Simulation summary

According to r2SCAN, the Co3Mn3Si2(11-20) surface (R3m, no. 160) (film thickness 9.8 Å) has a work function φ of 4.4 eV.
According to r2SCAN, Y-site Ce (Ce_Y) (site 3 of 4) in Ba3O9Y4 (R3, no. 146) (on 1 of 8 sublattice sites) has a net μ_spin per cell of 1 Bohr magnetons and a maximum local spin moment of 0.786 Bohr magnetons.
According to LDA, Ir-site Ga (Ga_Ir) in IrNb3 (Pm-3n, no. 223) (on 1 of 8 sublattice sites) (remark: doubtful: it includes the strain energy of another functional's geometry) has a substitutional energy of 0.7 eV.
According to HSE06, the (010) surface of Bi2Te2Se (P21/m) (10.8 Å film) (remark: doubtful: the cell's symmetry or starting geometry may have kept it from a lower structure) has a theoretical smallest direct gap of 0.754 eV. In experiments on Bi2Te2Se (R-3m), the band gap is 0.3 eV (n-type).
At the PBEsol level, the hexagonal tripotassium bismuthide(0001) surface (P63/mmc, no. 194) (film thickness 21.7 Å) shows an electron affinity of 2.2 eV.
At the HSE06 level, B substituting for C in Hf4SiC2 (P21/m) (1 in 8) shows a substitutional energy of 0.9 eV.
According to DD-r2SCANH, oxovanadium(V) phosphate (VPO5) (P4/nmm, no. 129) has a theoretical E_g of 3.7 eV.
At the HSE06 level, a neutral Rb vacancy (V_Rb) in rubidium hydride (RbH) (Pm-3m, no. 221) (32 atoms per supercell) shows a theoretical largest energy gap near the Fermi level of 3.277 eV and a theoretical ε(lowest unoccupied) − ε(highest occupied) of 0.000 eV. Experimentally, undoped RbH (Fm-3m) has a band gap of 4.91 eV (powder, optical transmission).
According to r2SCAN, the (10-10) surface of Cs2ScCoBr6 (P-3m1) (13.1 Å film) has an electron affinity of 2.4 eV.
At the r2SCAN level, the NiO2Pt(11-20) surface (R-3m, no. 166) (film thickness 5.7 Å) (remark: not the ground state) shows a N(E) within ~0.2 eV of E_F of 0.314 states/eV per atom, a spin polarization near the Fermi level of 68.55 % and a maximum local spin moment of 1.321 Bohr magnetons.
According to TM, the Cs2I6Po(111) surface (Fm-3m, no. 225) (film thickness 6.8 Å) has a surface energy of 0.1 J/m2.
At the PBEsol level, the IrLaOSb(100) surface (P4/nmm, no. 129) (film thickness 10.5 Å) shows a surface energy of 1.1 J/m2.